DFT results

## In<sub>2</sub>GaAlSb<sub>4</sub> (space group Pmm2)
DFT-PBEsol results
lattice parameter a: 4.468 Å
b lattice parameter: 8.938 Å
unit-cell edge length c: 6.336 Å

## Mo2V2SeTe7 (space group P3m1), Fe substituting for Mo (site 1 of 2), 16.7% Fe
r²SCAN+rVV10 results
lattice parameter a: 3.550 Å
unit-cell edge length c: 27.62 Å
average nearest-neighbor distance at the 6-coordinate dopant site: 2.642 Å
relative change in volume per atom: -0.176 %

## Sn<sub>2</sub>SiGe<sub>3</sub> (space group Cm)
DFT-PBEsol results
lattice parameter a: 13.83 Å
b lattice parameter: 4.191 Å
unit-cell edge length c: 5.939 Å
density: 5.156 g/cc
mean nearest-neighbour (NN) spacing: 2.483 Å
conventional-cell β: 115.2 deg

## BaSn<sub>5</sub> (space group P6/mmm)
DFT-r2SCAN results
lattice parameter a: 5.396 Å
unit-cell edge length c: 7.228 Å
expt.: a = 5.37, c = 7.097 Å (hexagonal, single crystal, 300 K, single-crystal X-ray diffraction)

## Ba<sub>2</sub>HfZrO<sub>6</sub> (space group P4/mmm), Cd on the Ba site (Cd<sub>Ba</sub>), substituted fraction x = 1/8
DFT-PBE results
lattice parameter a: 4.212 Å
unit-cell edge length c: 8.438 Å
average nearest-neighbor distance at the 12-coordinate dopant site: 2.933 Å
relative change in volume per atom: -0.167 %

## ordered Mg<sub>0.5</sub>Zn<sub>0.5</sub>O (space group P-4m2), Ga on the Zn site (Ga<sub>Zn</sub>), x_Ga = 25%
DFT-PBEsol results
lattice parameter a: 3.262 Å
unit-cell edge length c: 4.527 Å
average nearest-neighbor distance at the 4-coordinate dopant site: 1.916 Å
relative change in volume per atom: 1.865 %

## NaLiTa<sub>2</sub>O<sub>6</sub> (space group R3)
DFT-r2SCAN results
lattice parameter a: 5.286 Å
unit-cell edge length c: 14.81 Å

## B2Te5 (space group I4/m), Sb substituting for Te (4-fold site), 1 in 20
DFT-PBE results
lattice parameter a: 7.974 Å
unit-cell edge length c: 6.148 Å
average nearest-neighbor distance at the 4-coordinate dopant site: 3.109 Å
relative change in volume per atom: -0.566 %

## In2GaAs3 (space group I-4m2)
DFT-PBEsol results
lattice parameter a: 4.204 Å
unit-cell edge length c: 17.88 Å

## BeZnO<sub>2</sub> (space group P3m1), In on the Zn site (In<sub>Zn</sub>) (site 2 of 3), x_In = 11.1%
DFT-PBE results
lattice parameter a: 2.985 Å
unit-cell edge length c: 15.20 Å
average nearest-neighbor distance at the 4-coordinate dopant site: 2.094 Å
relative change in volume per atom: 2.155 %

## AgCuSn (space group I4/mmm), Au on the Cu site (Au<sub>Cu</sub>), x_Au = 25%
DFT-r2SCAN results
lattice parameter a: 4.231 Å
unit-cell edge length c: 12.80 Å
average nearest-neighbor distance at the 12-coordinate dopant site: 2.876 Å
relative change in volume per atom: 3.700 %

## Ti3CN2 (space group Immm)
DFT-PBE results
lattice parameter a: 3.021 Å
b lattice parameter: 4.267 Å
unit-cell edge length c: 9.088 Å
density: 5.205 g/cc
mean nearest-neighbour (NN) spacing: 2.128 Å
shortest interatomic distance: 2.123 Å

## BiTe (space group P-3m1)
PBE+D3(BJ) results
lattice parameter a: 4.414 Å
unit-cell edge length c: 23.87 Å
expt.: a = 6.47 Å (298 K)

## Ba<sub>3</sub>Al<sub>2</sub>Si<sub>2</sub> (space group Immm)
DFT-PBEsol results
lattice parameter a: 4.260 Å
b lattice parameter: 5.004 Å
unit-cell edge length c: 19.84 Å
expt.: a = 4.204, b = 5.081, c = 19.57 Å (diffraction, on the paper's own axes)

## LaYO<sub>3</sub> (space group P3m1), Ca on the Y site (Ca<sub>Y</sub>), x_Ca = 16.7%
DFT-PBEsol results
lattice parameter a: 3.793 Å
unit-cell edge length c: 5.904 Å
average nearest-neighbor distance at the 4-coordinate dopant site: 2.292 Å
relative change in volume per atom: 0.583 %

## fluorite-type ScH2 (space group Fm-3m), O substituting for H, 6.25% O
DFT-r2SCAN results
lattice parameter a: 4.806 Å
average nearest-neighbor distance at the 4-coordinate dopant site: 2.063 Å
relative change in volume per atom: 2.182 %

## Ni<sub>3</sub>In<sub>2</sub>Bi<sub>2</sub> (space group C2/m)
DFT-r2SCAN results
lattice parameter a: 12.78 Å
b lattice parameter: 4.133 Å
unit-cell edge length c: 5.469 Å
density: 9.985 g/cc
mean nearest-neighbour (NN) spacing: 2.619 Å
conventional-cell β: 108.5 deg

## ZrTi4N5 (space group I4/mmm)
DFT (LDA) results
lattice parameter a: 3.020 Å
unit-cell edge length c: 21.24 Å
density: 6.050 g/cc
mean nearest-neighbour (NN) spacing: 2.067 Å
shortest interatomic distance: 2.039 Å

## Ca<sub>4</sub>Sb<sub>2</sub>Se (space group P-6m2)
DFT-PBEsol results
lattice parameter a: 4.951 Å
unit-cell edge length c: 11.20 Å

## FeNiB<sub>2</sub> (space group Amm2), Pd on the Ni site (Pd<sub>Ni</sub>), substituted fraction x = 1/6
DFT-PBEsol results
lattice parameter a: 3.008 Å
b lattice parameter: 2.892 Å
unit-cell edge length c: 7.331 Å
average nearest-neighbor distance at the 7-coordinate dopant site: 2.205 Å
relative change in volume per atom: 2.738 %

## Mn<sub>3</sub>Fe<sub>4</sub> (space group R-3m), Co on the Fe site (Co<sub>Fe</sub>) (next to 1 Fe and 7 Mn), x_Co = 6.25%
DFT-PBEsol results
lattice parameter a: 3.930 Å
unit-cell edge length c: 16.79 Å
average nearest-neighbor distance at the 8-coordinate dopant site: 2.414 Å
relative change in volume per atom: 0.111 %

## MoN (space group P63/mmc), S substituting for N, 1 in 16
DFT-PBEsol results
lattice parameter a: 2.861 Å
unit-cell edge length c: 11.40 Å
average nearest-neighbor distance at the 6-coordinate dopant site: 2.295 Å
relative change in volume per atom: 2.794 %

## CuAl<sub>2</sub>SiN<sub>4</sub> (space group P-6m2)
DFT-PBEsol results
lattice parameter a: 3.175 Å
unit-cell edge length c: 9.128 Å
density: 4.201 g/cc
mean nearest-neighbour (NN) spacing: 1.874 Å
shortest interatomic distance: 1.833 Å

## wurtzite CdS (space group P63mc)
DFT-r2SCAN results
lattice parameter a: 4.164 Å
unit-cell edge length c: 6.766 Å
expt.: a = 4.135 Å (300 K)